{"formula": "monoclinic TiSmO3Cl", "sg": "C2/m, #12", "xc": "r²SCAN", "average volume per atom [Å3/atom]": 15.6, "lab value": "volume 15.44 Å³/atom (diffraction)"}
{"formula": "Be2Zn", "sg": "Fd-3m", "xc": "GGA-PBE", "average volume per atom [Å3/atom]": 10.0}